Compound	Space group	Case	lab value	Theory	Remark	Result
trigonal IrRhCo8	No. 156	under biaxial strain of +1.5% in the (0001) plane	-	GGA-PBE	-	(0001) out-of-plane strain -0.887 %
orthorhombic CsCdClI2	No. 47	+1% biaxial strain parallel to (010), zero out-of-plane strain	-	DFT-LDA	-	effective mass of electrons 0.24 m_e
HfSSe	-	2D sheet	-	PET-OMat-S (machine-learned potential)	-	average in-plane Young's modulus of the sheet 68.29 N/m
trigonal ZrSi5C6	No. 156	-	-	GGA-PBE	-	hole effective mass (harmonic mean over directions) 0.299 m_e
rhombohedral Sr2NCl	No. 166	-	-	GGA-PBE	-	minimum optical phonon frequency ω_min at the Γ point (imaginary modes negative) 102.3 cm^-1
cubic Ba2ZrTiO6	No. 225	-	-	GGA-PBEsol	doubtful: it includes the strain energy of another functional's geometry	total energy with respect to the P4/mmm structure -12.00 meV/atom
monoclinic ordered Ga0.75Al0.25N	No. 8	in the unit cell of In3AlN4	-	r2SCAN meta-GGA	-	avg. NN distance r_NN 2.074 Å; average distance from the Ga site to its 4 nearest neighbors 2.112 Å
Mn2SeTe	R3m	-	-	GGA-PBE	not the ground state	average band velocity magnitude at E_F 1.652 10⁵ m/s; highest spin magnetic moment among all atomic sites 4.380 Bohr magnetons
orthorhombic Ta2O5	No. 25	-	Ta2O5 (Amm2): band gap = 4.0 eV (powder, diffuse reflectance)	PBE0@PBE	-	calculated direct band gap 5.097 eV
Mg2SnSiN4	I-4	-0.75% biaxial strain in the (100) plane	-	GGA-PBE	-	unit-cell parameter c 8.823 Å; D_calc 4.216 g/cm^3; avg. NN distance r_NN 1.893 Å; shortest Si nearest-neighbour distance 1.771 Å; longest Si–neighbour distance in the first coordination sphere 1.772 Å; (100) out-of-plane strain 0.736 %
triclinic ordered WS1.25Se0.75	No. 1	-	-	PBE+D3(BJ)	-	volume 18.4 Å^3/atom
Hf2SSe3	P3m1	-2% biaxial strain in the (0001) plane	-	r2SCAN+rVV10	-	minimum optical phonon frequency ω_min at the Γ point (imaginary modes negative) 21.73 cm^-1
orthorhombic TaW	No. 65	under uniaxial strain of -3% in the [100] direction	-	GGA-PBEsol	without LO-TO splitting	highest phonon wavenumber at q = 0 (without LO–TO splitting) 206 cm^-1
trigonal TiSi3C4	No. 156	-	-	SevenNet-0 (machine-learned potential)	-	Voigt–Reuss–Hill shear modulus 84.15 GPa; Young's modulus (Voigt–Reuss–Hill average) 221.5 GPa; c11 341.2 GPa; c12 141.2 GPa; c13 117.7 GPa; c33 374.4 GPa
tetragonal CoPt6Si	No. 123	-	-	DFT-LDA	-	D_calc 18.57 g/cm^3; avg. NN distance r_NN 2.706 Å; lattice parameter along the a axis 3.836 Å; unit-cell parameter c 7.640 Å; average distance from the Pt site to its 12 nearest neighbors 2.709 Å
SnSe	-	2D sheet	-	GGA-PBEsol	-	avg. NN distance r_NN 2.686 Å; thickness d from the bottommost to the topmost atom 2.696 Å; lattice parameter along the a axis 4.224 Å; unit-cell parameter b 4.233 Å; average distance from the Sn site to its 3 nearest neighbors 2.871 Å